Computed values

HSE06 hybrid DFT predicts that CaC2 in I4/mmm has a calculated VBM–CBM gap of 2.54 eV.
r2SCAN meta-GGA predicts that PbNb3S6 in P63/mcm has a magnetic moment per atom of 0.00 μ_B/atom.
r2SCAN+U+rVV10 gives monoclinic WTcCl$_{7}$ in #12 a mass per unit volume of 3.96 g cm⁻³.
HSE06 hybrid DFT predicts that YTi3N5 in Cm has a calculated lowest direct bandgap of 2.73 eV.
r2SCAN+U predicts that orthorhombic Na$_{2}$MnBr$_{4}$ in #65 (remark: the magnetic order is undecided) has a highest magnetic moment on any atom of 4.59 Bohr magnetons, a net magnetization of 0.29 T and an energy advantage of parallel spin alignment over the best alternative arrangement of 0.0 meV per magnetic atom.
rev-vdW-DF2 predicts that rhombohedral Lu$_{2}$CI$_{2}$ in #166 has an average volume per atom of 25.2 Å3/atom.
r2SCAN meta-GGA predicts that orthorhombic UO$_{2}$ in #64 has a mass per unit volume of 10.98 g cm⁻³, an energy above the lowest-energy combination of other phases of -147 meV per atom and an atomization energy per atom of 7.41 eV per atom. Experimentally, UO2 (Fm-3m) has a cohesive energy of 7.3 eV per atom (heat of atomization of crystalline solid). Experimentally, UO2 (face-centred cubic, Fm-3m) has a density of 10.96 g/cm³.
r2SCAN meta-GGA gives paramontroseite VO$_{2}$ a mass per unit volume of 4.36 g cm⁻³, an energy above the lowest-energy combination of other phases of 68 meV per atom, an atomization energy per atom of 6.02 eV per atom and a DOS(E$_{F}$) of 0.41 per eV per atom. Measurements on it find a density of 4 g/cm³ (paramontroseite, orthorhombic). Measurements on VO2 (P21/c) find a cohesive energy of 5.96 eV per atom (heats of formation).
r2SCAN meta-GGA gives tetragonal SiO(SO$_{4}$) in #97 an average volume per atom of 18.7 Å3/atom.
r2SCAN+rVV10 predicts that monoclinic Cs$_{2}$CoO$_{2}$ in #12 has a highest magnetic moment on any atom of 2.10 Bohr magnetons, a net magnetization of 0.00 T and an energy advantage of parallel spin alignment over the best alternative arrangement of -120 meV per magnetic atom.
DFT (PBE) predicts that monoclinic BeC$_{2}$N$_{4}$H$_{2}$ in #9 has an E$_{f}$ of -0.23 eV per atom.
r2SCAN meta-GGA gives rhombohedral Fe$_{8}$P in #148 an average volume per atom of 11.5 Å3/atom.
r2SCAN+U+rVV10 predicts that FeBr3 in R-3c has a highest magnetic moment on any atom of 3.94 Bohr magnetons, a net magnetization of 0.00 T and an energy advantage of parallel spin alignment over the best alternative arrangement of -127.8 meV per magnetic atom. When FeBr3 (R-3) is measured, the ordered moment is 4.9 μB (single crystal, for Fe, 4.8 K, single-crystal neutron diffraction).
r2SCAN meta-GGA predicts that trigonal Th$_{2}$GeO$_{2}$ in #164 has a magnetic moment per atom of 0.00 μ_B/atom.
r2SCAN meta-GGA gives orthorhombic Au$_{2}$Al in #62 a mass per unit volume of 13.73 g cm⁻³, an energy above the lowest-energy combination of other phases of 69 meV per atom, an atomization energy per atom of 3.73 eV per atom and a DOS(E$_{F}$) of 0.32 per eV per atom.
r2SCAN meta-GGA gives tetragonal K$_{3}$Mn$_{2}$P$_{2}$F in #129 an average volume per atom of 22.5 Å3/atom.
r2SCAN meta-GGA predicts that NaMnO2 in P21/c has an average volume per atom of 10.6 Å3/atom. In the lab, NaMnO2 (C2/m) shows a volume of 10.70 Å³/atom (diffraction).
DFT (PBE) predicts that orthorhombic TaWB$_{2}$ in #38 has a mass per unit volume of 14.72 g cm⁻³, an energy above the lowest-energy combination of other phases of -10 meV per atom, an atomization energy per atom of 7.86 eV per atom and a DOS(E$_{F}$) of 0.36 per eV per atom.
r2SCAN meta-GGA predicts that tetragonal Rh$_{2}$CrSb in #139 has an average volume per atom of 15.2 Å3/atom.
r2SCAN meta-GGA gives cubic Fe$_{2}$PtGe in #216 an E$_{f}$ of -0.14 eV per atom.
DFT (PBE) predicts that trigonal CaInGaAs$_{2}$ in #164 has a magnetic moment per atom of 0.00 μ_B/atom.
DFT (PBE) predicts that tetragonal BaAl$_{2}$Te$_{4}$ in #125 has a magnetic moment per atom of 0.00 μ_B/atom.
r2SCAN meta-GGA predicts that tetragonal Eu$_{4}$Bi$_{2}$O in #139 has an average volume per atom of 29.6 Å3/atom.
constrained RPA (on r2SCAN's bands without spin) predicts that orthorhombic Cr$_{2}$O$_{5}$ in #59 (bands: r2scan) has a Hubbard parameter U of the frontier d bands in the constrained random-phase approximation of 2.5 eV and a U/W for the frontier d manifold in the constrained random-phase approximation of 1.49.